- ScNiO3 in Pnma, spins alternating (110) planes: HSE06 calculated lowest direct band-gap energy E_dir 2.377 eV, maximum local spin moment 0.817 μB
- K2NaTa3O9 in P-3m1, -0.8% biaxial strain in the (0001) plane: MVS calculated lowest direct band-gap energy E_dir 3.172 eV
- Ba3As2Sb in P-62m: B1WC calculated lowest direct band-gap energy E_dir 1.217 eV
- Hg3Zn3S4Se2 in P3m1, +0.75% uniaxial strain along [11-20]: r2SCAN calculated lowest direct band-gap energy E_dir 0.177 eV
- PbHgS2 in C2/m: HSE06 (remark: doubtful) calculated lowest direct band-gap energy E_dir 1.176 eV
- β-BeO, +2% biaxial strain in the (100) plane: DD-RSH-CAM calculated lowest direct band-gap energy E_dir 11.10 eV, median photon energy hν for optical transitions 18.44 eV; vs experiment: unstrained BeO (P63mc): band gap 10.6 eV
- Pb2CaB6O12 in R-3, -2.25% biaxial strain in the (0001) plane, other dimensions held: HSE06 calculated lowest direct band-gap energy E_dir 5.635 eV
- In7GaSe5S3 in P3m1, at 4.5 GPa: PBEsol+D3(BJ) calculated lowest direct band-gap energy E_dir 0.733 eV
- Cs2AgBiCl6 double perovskite, -2.25% biaxial strain in the (001) plane: HSE06 calculated lowest direct band-gap energy E_dir 3.831 eV, hole conductivity effective mass (directional harmonic mean) 0.404 m0, strain energy 4.589 meV/atom, average in-plane normal stress (+ tensile, − compressive) -1.063 GPa
- Be3Hg3SeTe5 in P3m1, +1% uniaxial strain along [0001]: MN12-SX calculated lowest direct band-gap energy E_dir 0.308 eV
- Ca5MgTe5S in Cm, +0.75% biaxial strain in the (100) plane: HSE12 calculated lowest direct band-gap energy E_dir 3.119 eV
- CClF3 in Cmc2_1, at 1.5 GPa: r2SCAN+D3(BJ) calculated lowest direct band-gap energy E_dir 7.189 eV
- BaCaNH in P6_3mc: PBEsol+D3 calculated lowest direct band-gap energy E_dir 1.818 eV
- C38H22 in P2_1/c, at 2 GPa: rVV10 calculated lowest direct band-gap energy E_dir 1.294 eV
- C23H12F3NO6S4 in P-1: optB86b-vdW calculated lowest direct band-gap energy E_dir 0.960 eV
- GeSn3O8 in P2/m: GW (G₀W₀@PBE) calculated lowest direct band-gap energy E_dir 2.420 eV
- AuCuO in P2_1/m, -1% biaxial strain in the (100) plane: SCAN+rVV10 calculated lowest direct band-gap energy E_dir 0.417 eV
- MgNa2SiSe4 in I-42m: CAM-B3LYP calculated lowest direct band-gap energy E_dir 5.580 eV
- V2O5 in Pbam: r2SCAN0 calculated lowest direct band-gap energy E_dir 3.574 eV; vs experiment: V2O5 (Pmmn): smallest direct gap 2.3 eV (powder, diffuse reflectance)
- CaAlSbS in R3m: HSEsol calculated lowest direct band-gap energy E_dir 2.151 eV
- SbIn3Te6 in P2_1/m: TASK calculated lowest direct band-gap energy E_dir 1.107 eV
- Na3CaYSe4 in P-43m: r2SCAN calculated lowest direct band-gap energy E_dir 3.301 eV
- ZnPb4S4Se in P1: HSE06 calculated lowest direct band-gap energy E_dir 1.686 eV
- LaSc3As4Se4 in Pm: GW (G₀W₀@r2SCAN) calculated lowest direct band-gap energy E_dir 0.909 eV